Computed values

optB88-vdW predicts that tungsten-site tantalum (Ta_W) (next to 6 Ti and 8 W) in Ti₂W₅ intermetallic (R3̄m, #166) (20% Ta) has a density of states within about 0.4 eV of the Fermi level of 1.024 states/eV per atom.
PET-MAD-S 1.6 (machine-learned potential) predicts that HfPd₃ intermetallic (R3̄m, #166) has a volume of 15.8 Å³/atom. Experiment gives HfPd3 (P63/mmc) a volume of 15.57 Å³/atom (diffraction).
HSE12s gives tantalum-site zirconium (Zr_Ta) in TaNbMo₂C₂ (tantalum niobium molybdenum carbide) (P3m1, #156) (1 in 4) a density of states within about 0.4 eV of the Fermi level of 0.299 states/eV per atom.
PBEsol predicts that copper-site selenium (Se_Cu) in CuBC₄N₄ (P4̄3m, #215) (1 in 4) has a net spin moment of the cell of 1 μB and a largest spin moment on one atom of 0.277 μB.
r2SCAN gives the (110) surface plane of MgTi₂Mo intermetallic (P4/mmm, #123) (4.5 Å film) a mean distance to the nearest neighbour of 2.586 Å, a distance between the film's outermost nuclei of 2.406 Å and a shortest distance between two atoms of 2.468 Å.
PBEsol gives a (100) film of Pd7Cu5 (about 7 Å thick ({10-10} on the underlying hexagonal axes), with Zn for the outermost Cu) a computed band gap of 0.00 eV.
PBEsol gives LaNiBN (P4/nmm, #129) a density of states within about 0.2 eV of the Fermi level of 0.418 states/eV per atom.
MVS predicts that the (110) surface of TiPdNiGa (F-43m) (8.5 Å film) has a work function of 4.30 eV.
r2SCAN gives Ag₉In₂Bi intermetallic (P4/mmm, #123) a lattice constant a of 4.222 Å and a lattice constant c of 12.82 Å.
PBEsol gives magnesium-site lead (Pb_Mg) (14-fold site) in Ba₄Mg₃Ag intermetallic (P4/mmm, #123) (1 in 12) (remark: doubtful) a substitution energy of -1.24 eV.
r2SCAN predicts that ordered Cd₀.₈Zn₀.₂Se (112̄0) (R3m, #160) (4.2 Å film) has an electron affinity of 3.65 eV.
rev-vdW-DF2 gives Nb₃ReSe₈ (niobium rhenium selenide) (Cm, #8) a formation energy of -0.78 eV/atom.